According to PBE+D3(BJ), the (110) face of B2 ClCs (film 23.0 angstroms in thickness) has a calculated energy gap of 4.51 eV. Measurements on bulk ClCs (Pm-3m) find a band gap of 8.4 eV (approximate, exciton absorption not clearly separated, optical absorption).
According to PBE0, BaSrTi2O6 (barium strontium titanium oxide) in Fm-3m has a calculated energy gap of 4.02 eV. Measurements on Ba0.5Sr0.5TiO3 (alloy, Pm-3m) find an optical gap of 3.2 eV (film, spin-coated at 8000 rpm on Si, annealed at 850 C, Tauc plot from reflectance).
According to DFT-PBE, ordered AlAs0.75P0.25 in P-43m has a calculated energy gap of 1.38 eV.
According to vdW-DF-cx, SrAu2Ge2 in Fmmm has a calculated energy gap of 0.00 eV.
At the GLLB-SC level, the (10-10) face of hexagonal GaN (film 11.2 angstroms in thickness) shows a calculated energy gap of 2.84 eV. As measured, bulk GaN (2H, P63mc) has a band gap of 3.39 eV (direct).
At the PBE0 level, Ga6Al5InAs3Sb9 in Cm shows a calculated energy gap of 1.65 eV.
According to HSE06@PBE, the (11-20) face of hexagonal Cl3CsMg in P63/mmc (film 7.5 angstroms in thickness) has a calculated energy gap of 6.02 eV. When bulk Cl3CsMg (P63/mmc) is measured, the band gap is 8.5 eV.
According to rVV10, a freestanding sheet of Hf3S9SeZr2 in Cm (layer count 2) has a calculated energy gap of 0.98 eV.
At the DFT-PBEsol level, the (100) surface of IrNiGe2 in Pmn21 (7.2 Å film) shows a calculated energy gap of 0.00 eV.
According to DFT-PBEsol, the (110) face of Ge2HfSi2Ti in F222 (film 6.4 angstroms in thickness) has a calculated energy gap of 0.00 eV.
According to PBE0, NaAg2NbTe4 in Fmm2 has a calculated energy gap of 1.33 eV.
At the GLLB-SC level, beta-N4Si3 shows a calculated energy gap of 7.08 eV. In experiments on N4Si3 (amorphous), the band gap is 5.0 eV (approximate value).
At the PBE+U level, GeHf2O8Ti in P2 shows a calculated energy gap of 3.32 eV.
According to DFT-PBEsol, the (100) surface of VReSi4 in C2/m (7.7 Å film) has a calculated energy gap of 0.00 eV.
At the DFT (LDA) level, the (100) face of AlAs2In2Sb in Imm2 (film 8.7 angstroms in thickness) shows a calculated energy gap of 0.89 eV.
At the rVV10 level, a freestanding sheet of ordered MoS1.5Se0.5 in Pm (1 ML) shows a calculated energy gap of 1.55 eV. Experiment gives MoS1.5Se0.5 (alloy, P63/mmc) an optical gap of 1.79 eV (1 layer, photoluminescence).